{"formula": "Zn3N2", "sg": "P6_3/mmc, no. 194", "case": "nonmagnetic calculation", "xc": "r²SCAN", "volume [Å³ per atom]": 11.6}
{"formula": "InWO3", "sg": "P-1", "case": "no spin", "xc": "r²SCAN", "volume [Å³ per atom]": 13.3}
{"formula": "Cr4B", "sg": "P-4m2, no. 115", "case": "nonmagnetic calculation", "xc": "r²SCAN", "volume [Å³ per atom]": 10.1}
{"formula": "BNH3F3", "sg": "R3m, no. 160", "xc": "r2SCAN+rVV10", "volume [Å³ per atom]": 8.5, "experiment": "BNH3F3 (Pbca): volume = 9.33 Å³/atom (diffraction)"}
{"formula": "VGaSi2", "sg": "C2, no. 5", "xc": "r²SCAN", "volume [Å³ per atom]": 14.2}
{"formula": "NbSe", "sg": "P21/m", "case": "no spin", "xc": "r2SCAN+rVV10", "volume [Å³ per atom]": 19.9}
{"formula": "rhombohedral FeF3", "sg": "R-3c, no. 167", "xc": "r2SCAN+U", "volume [Å³ per atom]": 12.8, "experiment": "volume = 12.98 Å³/atom (diffraction)"}
{"formula": "Cu3GaO3", "sg": "P6_3/mmc, no. 194", "xc": "r²SCAN", "volume [Å³ per atom]": 11.3}